Computed values

DFT (PBEsol) gives Mn4Fe8NiPt (C2) (remark: doubtful) a volume of 10.8 Å³ per atom. AM05 predicts that B2 RuV (No. 221) (+1.2% uniaxial deformation along [111]) has a volume of 13.1 Å³ per atom. In the lab, unstrained RuV (Pm-3m) shows a volume of 13.37 Å³/atom (diffraction). PET-OMat-S (machine-learned potential) predicts that tetragonal CuIr3Ni2 (No. 99) has an energy of formation of 0.09 eV per atom. DFT (r2SCAN) gives IrPt2NiAl4 (Cmmm) a density of states within about 0.2 eV of the Fermi level of 0.327 states/eV per atom. SevenNet-l3i5 (machine-learned potential) predicts that tetragonal Bi2CeCoNi (No. 129) has a lowest optical phonon at the zone centre (negative if imaginary) of -38.42 cm⁻¹. DFT (PBEsol) gives tetragonal Mn2Ni5Sb (No. 139) a computed band gap of 0.00 eV. DFT (PBEsol) predicts that CoIn2S4 (I-4) has a hole mass (harmonic mean over directions) of 1.069 m_e and a largest spin moment on one atom of 2.070 μB. hybrid DFT (HSE06) gives orthorhombic N2NbTa (No. 25) (25% unlike-species pairs, Pmm2 ordering) a computed band gap of 0.00 eV. DFT (r2SCAN) gives tetragonal La2Mg (No. 139) a density of states within about 0.2 eV of the Fermi level of 1.131 states/eV per atom, a mean Fermi velocity of 3.429 10⁵ m/s, a shear modulus (Hill average) of 16.61 GPa, a Young's modulus (Hill average) of 41.70 GPa, an elastic constant C11 of 45.87 GPa and an elastic constant C12 of 22.38 GPa. DFT (r2SCAN) predicts that orthorhombic Ag3Au2 (No. 71) (strained +1.8% in shear between [010] and [100]) has a mean distance to the nearest neighbour of 2.880 Å, a shortest distance from Ag to its first shell of neighbours of 2.880 Å and a longest distance from Ag to its first shell of neighbours of 2.939 Å. PET-OMat-S (machine-learned potential) predicts that tetragonal CdNi2Se4Zn (No. 121) has a lowest optical phonon at the zone centre (negative if imaginary) of 53.96 cm⁻¹. SOGGA predicts that rhombohedral Ba6N6ORe2 (No. 148) has a net moment of 0.00 μB per atom. DFT (PBEsol) gives beta-Li3TaO4 (C2/c) (-1% uniaxial strain along [001]) an energy relative to the unstrained cell of 0.576 meV/atom and a uniaxial stress, positive in tension of -1.704 GPa. DFT (PBEsol) predicts that orthorhombic CoNi3Pd (No. 44) has a density of states within about 0.2 eV of the Fermi level of 1.356 states/eV per atom, a spin polarisation near the Fermi level of -76.44 % and a largest spin moment on one atom of 1.801 μB. hybrid DFT (HSE06) predicts that rhombohedral AlBN2 (No. 160) has a mean electron mass of 0.40 electron masses. DFT (PBE) gives Fe3PtSb12 (R-3) a lattice constant a of 13.07 Å and a lattice constant c of 7.994 Å.